Simulation summary

When FeSi2 (Cmce) is measured, the work function is 4.7 eV (film, ultraviolet photoelectron spectroscopy). We ran optB86b-vdW on a (110)-oriented tetragonal FeSi2 surface (space group No. 123) (7.6 Å slab) and found that its work function is 5.02 eV.

We ran PBE0 on monoclinic CdAg4Ge2S7 (space group No. 9) and found that its computed widest gap near the Fermi level is 2.566 eV and its computed gap between filled and empty levels is 2.566 eV.

When the (110) surface of Co2ZnAl3 (space group P4/mmm) (6.1 Å film) is calculated with PBEsol+DMFT, the largest lasting moment of a d shell in the paramagnet is 0.470 μB, the largest instantaneous moment of a d shell is 1.405 μB and the mass enhancement of the quasiparticles is 1.708.

When SnGeSeTe (space group R3m) is calculated with r²SCAN, the mean electron effective mass is 0.24 m_e.

When a (010)-oriented beta-CdUO4 surface (7.1 Å slab) is calculated with HSE06, the electron affinity is 4.01 eV.

We ran r2SCAN+rVV10 on Mg2MnCl6 (space group C2/m) and found that its mean spacing of the layers is 5.824 Å.

We ran LDA on a (10-10)-oriented trigonal Al4GaFe7 surface (space group No. 164) (3.5 Å slab) and found that its net magnetic moment is 1.28 μB/atom.

We ran r2SCAN+rVV10 on tetragonal LuSbO4 (space group No. 125) and found that its formation energy is -2.67 eV/atom.

We ran r²SCAN on a neutral Bi vacancy (V_{Bi}) in triclinic BiIrO4 (space group No. 2) (calculated in a cell of 36 atoms) and found that its mean outward shift of the defect site's first shell of neighbours is -0.019 Å and its largest shift of a host atom is 0.276 Å.

When substitutional Ni on the Si site (Ni_{Si}) (site 1 of 2) in beta-B3Si (1 out of 8) is calculated with r²SCAN, the net spin moment of the cell is 2 μB and the largest spin moment on one atom is 0.846 μB.

We ran r²SCAN on substitutional Se on the Te site (Se_{Te}) (site 1 of 2) in rhombohedral InSbTe2 (space group No. 160) (1 out of 14) and found that its lattice constant a is 4.356 Å, its lattice constant c is 24.32 Å, its mean distance from the doped site to its 6 nearest neighbours is 3.028 Å and its change in volume per atom is -0.591 %.

When a neutral Mg vacancy (V_{Mg}) in tetragonal SnAgMg (space group No. 139) (calculated in a cell of 30 atoms) is calculated with GGA-PBEsol, the density of states within about 0.4 eV of the Fermi level is 0.374 states/eV per atom.